According to optB88-vdW, indium monosulfide (space group C2/m) has a volume of 24.4 Å3/atom. In experiments on InS (Pnnm), the volume is 23.29 Å³/atom (diffraction). At the rigid-ion Morse (force field) level, Sr2TiSnO6 (space group Pmm2) (remark: doubtful) shows a volume of 12.8 Å3/atom. According to SevenNet-l3i5 (machine-learned potential), Pr2TiAlO6 (space group R-3) (-1% uniaxial strain along [0001]) has a volume of 11.6 Å3/atom. According to PBE, Sr2SnRuO6 (space group I4/m) has a volume of 13.2 Å3/atom. According to MACE-MPA-0 (machine-learned potential), Cd3MgZn2O6 (space group P31m) (-0.5% uniaxial strain along [11-20]) has a volume of 14.5 Å3/atom. At the PET-OMAD-S (machine-learned potential) level, GeSi4C5 (space group R3m) shows a volume of 10.7 Å3/atom. According to SCAN, Mo12Pt2AgAl (space group P2/m) (-1% biaxial strain in the (010) plane) has a volume of 15.1 Å3/atom. At the PBEsol level, tantalum pentoxide (space group Cmmm) shows a volume of 13.8 Å3/atom. In experiments on Ta2O5 (Pmmm), the volume is 12.73 Å³/atom (diffraction). At the PBEsol level, AuBiSe2 (space group P3m1) shows a volume of 28.7 Å3/atom. At the rSCAN level, rock-salt sodium fluoride (space group Fm-3m) (at 4 GPa) shows a volume of 11.4 Å3/atom. In experiments on NaF (Fm-3m) at ambient pressure, the volume is 12.49 Å³/atom (341 K, diffraction). According to rigid-ion Morse (force field), Zn2Sc3AlO8 (space group R-3m) (-1% biaxial strain in the (0001) plane) has a volume of 11.1 Å3/atom. At the PET-OMat-S (machine-learned potential) level, Au2NiAg (space group F-43m) shows a volume of 16.2 Å3/atom. At the GFN1-xTB (tight binding) level, SiGe (space group Pm) shows a volume of 23.1 Å3/atom. At the PBEsol level, LaBi2 (space group Cmce) shows a volume of 32.3 Å3/atom. According to SevenNet-0 (machine-learned potential), Pb2HfZrO6 (space group P4/mmm) has a volume of 14.6 Å3/atom. At the rev-vdW-DF2 level, WNbS4 (space group P-6m2) (at 1.5 GPa) shows a volume of 18.1 Å3/atom. According to LDA, Cu3In (space group P-3m1) (at 2 GPa) has a volume of 13.6 Å3/atom. At the PET-OMat-S (machine-learned potential) level, SnNiPF (space group P4/mmm) (at 8 GPa) shows a volume of 15.7 Å3/atom. According to MACE-MPA-0 (machine-learned potential), RuCo2Si6 (space group P-3m1) (+1% biaxial strain in the (11-20) plane) has a volume of 13.8 Å3/atom. At the PBE+D3(BJ) level, MgCdNF (space group P3m1) (at 1.5 GPa) shows a volume of 15.0 Å3/atom. According to MACE-MPA-0 (machine-learned potential), sodium indate (space group R-3m) has a volume of 12.9 Å3/atom. According to GFN1-xTB (tight binding), Al3PAs2 (space group P3m1) has a volume of 21.5 Å3/atom. According to PET-OMat-S (machine-learned potential), Cs2TiCl6 (space group Fm-3m) has a volume of 32.9 Å3/atom. As measured, it has a volume of 29.64 Å³/atom (diffraction). At the r2SCAN level, SrAl2Ge2 (space group P-3m1) shows a volume of 23.1 Å3/atom.